NbWSe4 (space group P-6m2), -1.2% biaxial strain in the (0001) plane by PBE+D3(BJ) → mean density of states in a window of roughly ±0.2 eV centred on EF 0.455 states/eV per atom, E(ε) − E(0) 3.998 meV per atom, mean biaxial stress (tension positive) -2.657 GPa
Ti2CrN3 (space group #164), strained +2.25% in shear between [1-100] and [0001] by LDA → mean density of states in a window of roughly ±0.2 eV centred on EF 0.594 states/eV per atom, spin polarization near EF 27.61 %, maximum local spin moment 1.980 μ_B
Cu2GaScSe4 (space group #82) by GGA-PBE → calculated E_gap 1.03 eV
GaSiGe2 (space group #3) by PET-OMat-S (machine-learned potential) → enthalpy of formation 0.25 eV atom⁻¹
cubic PbHfO3 (space group Pm-3m), started as Pmmm by GGA-PBEsol (remark: doubtful: it includes the strain energy of another functional's geometry) → energy per atom referenced to the Pm-3m structure 0.01 meV per atom
InGa4AlSb6 (space group #146) by GGA-PBEsol → mass per unit volume 5.385 g/cc, nearest-neighbor distance averaged over all atoms 2.660 angstrom, a 7.552 angstrom, c-axis lattice parameter 21.56 angstrom, mean distance d_avg of the 4 nearest atoms from the Sb site 2.680 angstrom
In2AlP2As (space group P3m1) by MACE-MPA-0 (machine-learned potential) → bulk modulus 72 GPa
MoSi2C3 (space group #44) by GGA-PBE → a 3.053 angstrom, unit-cell parameter b 9.652 angstrom, c-axis lattice parameter 4.632 angstrom, mass per unit volume 4.578 g/cc, nearest-neighbor distance averaged over all atoms 1.916 angstrom, shortest Si–neighbor distance in the first coordination shell 1.888 angstrom
MgGeN2 (space group #160) by GW (G0W0 from PBE) → calculated E_gap 1.34 eV; vs observed: MgGeN2 (Pna21): band gap = 4.28 eV (film, optical transmittance)
NbPtSe2Te2 (space group P2/m) by PBE+D3(BJ) → a 5.792 angstrom, unit-cell parameter b 3.685 angstrom, c-axis lattice parameter 6.739 angstrom, mass per unit volume 8.104 g/cc, nearest-neighbor distance averaged over all atoms 2.632 angstrom, β (conventional cell) 92.64 °
Hg6SeTe5 (space group #156), strained +1.2% in shear between [1-100] and [0001] by Stillinger-Weber (force field) → E(ε) − E(0) 0.196 meV per atom, σ_shear 0.155 GPa
BaZnFeH6 (space group #216) by HSE → calculated E_gap 2.49 eV